[GFN1-xTB (tight binding)] C5Si4Ti (Imm2), neutral silicon-on-titanium antisite, calculated in a cell of 50 atoms: theoretical largest gap near E_F = 0.992 eV, theoretical energy of the lowest unoccupied state relative to the highest occupied state = 0.992 eV
[r2SCAN meta-GGA] F8Mn3Zn (C222) (remark: not the ground state): theoretical largest gap near E_F = 1.901 eV, theoretical energy of the lowest unoccupied state relative to the highest occupied state = 1.901 eV
[RS-DDH] arsenopyrite-type IrN2, lutetium-on-iridium substitution, 1 of 12 replaced: theoretical largest gap near E_F = 0.244 eV, theoretical energy of the lowest unoccupied state relative to the highest occupied state = 0.244 eV
[DD-r²SCANH] La2Zr2O7 (Fd-3m): theoretical largest gap near E_F = 6.526 eV, theoretical energy of the lowest unoccupied state relative to the highest occupied state = 6.526 eV
[r²SCAN+D3(BJ)] AgCNO (Cmcm), sodium-on-silver substitution, 25% Na-doped: theoretical largest gap near E_F = 3.296 eV, theoretical energy of the lowest unoccupied state relative to the highest occupied state = 3.296 eV [measured: undoped AgCNO (Cmcm): optical gap = 4.0 eV (optical)]
[HSE06 hybrid DFT] LiSSeTl (I212121): theoretical largest gap near E_F = 1.907 eV, theoretical energy of the lowest unoccupied state relative to the highest occupied state = 1.907 eV
[mBEEF] wolframite-type GaO4Ta (P2/c): theoretical largest gap near E_F = 4.000 eV, theoretical energy of the lowest unoccupied state relative to the highest occupied state = 4.000 eV [measured: band gap = 4.61 eV (powder, diffuse reflectance)]
[HSE06 hybrid DFT] KLiSO4 (P63), neutral Li vacancy, 42-atom cell: theoretical largest gap near E_F = 7.023 eV, theoretical energy of the lowest unoccupied state relative to the highest occupied state = 0.000 eV, net magnetic moment of the simulation cell (spin only) = 1 μ_B, maximum atom-resolved spin moment = 0.124 μ_B
[vdW-DF3-opt2] Cd2O4Sn (Pbam), hafnium-on-cadmium substitution, 1 of 8 replaced: theoretical largest gap near E_F = 0.358 eV, theoretical energy of the lowest unoccupied state relative to the highest occupied state = 0.000 eV
[HSE06 hybrid DFT] Br3RbTl (R-3), tin-on-thallium substitution (site 1 of 2), 1 of 6 replaced: theoretical largest gap near E_F = 1.922 eV, theoretical energy of the lowest unoccupied state relative to the highest occupied state = 0.000 eV
[HSE06 hybrid DFT] Al7P2As5 (I-4m2), Be substituting for Al (site 2 of 4), 1 in 14: theoretical largest gap near E_F = 1.734 eV, theoretical energy of the lowest unoccupied state relative to the highest occupied state = 0.000 eV
[HSE06 hybrid DFT] AgInTe2 (I-42d): theoretical largest gap near E_F = 0.981 eV, theoretical energy of the lowest unoccupied state relative to the highest occupied state = 0.981 eV [measured: band gap = 1.0 eV]
[HSE06 hybrid DFT] wurtzite-stannite Cu2GeS4Zn: theoretical largest gap near E_F = 1.779 eV, theoretical energy of the lowest unoccupied state relative to the highest occupied state = 1.779 eV [measured: band gap = 2.04 eV (orthorhombic)]
[HSE06 hybrid DFT] cinnabar-type HgSe: theoretical largest gap near E_F = 1.225 eV, theoretical energy of the lowest unoccupied state relative to the highest occupied state = 1.225 eV [measured: HgSe (F-43m): band gap = 0.0 eV (zero-gap material)]
[HSE06 hybrid DFT] ordered CdS0.5Se0.5 (R3m), neutral hydrogen interstitial, calculated in a cell of 48 atoms: theoretical largest gap near E_F = 1.380 eV, theoretical energy of the lowest unoccupied state relative to the highest occupied state = 0.000 eV
[GGA-PBEsol] AlVO4 (F-43m), Ru substituting for V, 1 in 4: theoretical largest gap near E_F = 1.763 eV, theoretical energy of the lowest unoccupied state relative to the highest occupied state = 0.198 eV
[revPBE0] BC4LiN4 (P-43m), gallium-on-boron substitution, 1 of 4 replaced: theoretical largest gap near E_F = 8.730 eV, theoretical energy of the lowest unoccupied state relative to the highest occupied state = 8.730 eV
[GGA-PBEsol] BaSn2F5I (Pmma), neutral F vacancy (site 2 of 3), 36-atom cell: theoretical largest gap near E_F = 1.439 eV, theoretical energy of the lowest unoccupied state relative to the highest occupied state = 0.201 eV
[DSH] pyrite-type N2Si, zinc-on-silicon substitution, 1 of 16 replaced: theoretical largest gap near E_F = 5.163 eV, theoretical energy of the lowest unoccupied state relative to the highest occupied state = 1.492 eV, net magnetic moment of the simulation cell (spin only) = 2 μ_B, maximum atom-resolved spin moment = 0.184 μ_B
[DD-PBE0] CsHgRbTe (F-43m), selenium-on-tellurium substitution, 1 of 8 replaced: theoretical largest gap near E_F = 2.699 eV, theoretical energy of the lowest unoccupied state relative to the highest occupied state = 2.699 eV
[optPBE-vdW] MnS (Cmc21): theoretical largest gap near E_F = 1.149 eV, theoretical energy of the lowest unoccupied state relative to the highest occupied state = 1.149 eV
[SCAN0] F5GaTi (C2/c): theoretical largest gap near E_F = 3.574 eV, theoretical energy of the lowest unoccupied state relative to the highest occupied state = 3.574 eV
[HSE06 hybrid DFT] Pb7S4Se3 (C2/m), phosphorus-on-selenium substitution (site 2 of 2), 1 of 9 replaced (remark: doubtful: the k-mesh, or the interpolation on it, may be too coarse): theoretical largest gap near E_F = 0.685 eV
[HSE06+D3(BJ)] CaI2 (R-3m), neutral vacant calcium site, calculated in a cell of 36 atoms (remark: doubtful: a hybrid seldom loses a moment, so this one has probably kept a false state from its start): theoretical largest gap near E_F = 4.229 eV, theoretical energy of the lowest unoccupied state relative to the highest occupied state = 0.196 eV, net magnetic moment of the simulation cell (spin only) = 0.000 μ_B, maximum atom-resolved spin moment = 0.120 μ_B [measured: undoped CaI2 (P-3m1): band gap = 6.0 eV]